| Crystal | Space group | Case | measured | Functional | Result |
|---|---|---|---|---|---|
| VTaSi2P2 | P4mm, no. 99 | - | - | r2SCAN meta-GGA | length of lattice vector a 3.366 angstrom; cell length c 7.498 angstrom; density ρ 6.841 g/cc; mean NN distance 2.486 angstrom; average bond length from P to its 4 closest atoms 2.561 angstrom |
| Ir6SiGe | I-42m, no. 121 | - | - | r2SCAN meta-GGA | length of lattice vector a 5.264 angstrom; cell length c 8.081 angstrom; density ρ 18.60 g/cc; mean NN distance 2.479 angstrom; min. Si–1NN distance 2.420 angstrom; maximum distance from Si to its first-shell neighbors 2.632 angstrom |
| Ag2AuPt | P-6m2, no. 187 | - | - | r2SCAN meta-GGA | length of lattice vector a 2.846 angstrom; cell length c 9.502 angstrom; density ρ 15.15 g/cc; mean NN distance 2.846 angstrom |
| beta-As2Te3 | R-3m, no. 166 | - | a = 4.047, c = 29.492 Å (300 K, powder diffraction); As2Te3 (monoclinic, C2/m): density = 6.25 g/cm³ | r2SCAN+D3(BJ) | length of lattice vector a 4.045 angstrom; cell length c 29.68 angstrom; density ρ 6.309 g/cc; mean NN distance 2.854 angstrom; min. As–1NN distance 2.825 angstrom; maximum distance from As to its first-shell neighbors 2.972 angstrom |
| zinc-blende ZnS | - | - | a = 5.415 Å (zincblende, 298 K), density = 4.1 g/cm³ (β (cubic), theoretical density) | r2SCAN meta-GGA | length of lattice vector a 5.389 angstrom; density ρ 4.135 g/cc; mean NN distance 2.334 angstrom; average bond length from S to its 4 closest atoms 2.334 angstrom |
| NbMoVS6 | Cm, no. 8 | - | - | r2SCAN+D3(BJ) | length of lattice vector a 16.72 angstrom; b-axis length 3.224 angstrom; cell length c 6.281 angstrom; density ρ 4.443 g/cc; mean NN distance 2.372 angstrom; conventional-cell β 107.4 ° |
| TaTiSb | I4/mmm, no. 139 | - | - | r2SCAN meta-GGA | length of lattice vector a 4.035 angstrom; cell length c 14.33 angstrom; density ρ 9.982 g/cc; mean NN distance 2.813 angstrom |
| HfSiC2 | P6_3mc, no. 186 | pressure: 10 GPa | - | r2SCAN meta-GGA | length of lattice vector a 3.302 angstrom; cell length c 10.55 angstrom; density ρ 7.690 g/cc; mean NN distance 1.916 angstrom; min. Hf–1NN distance 2.048 angstrom; maximum distance from Hf to its first-shell neighbors 2.197 angstrom |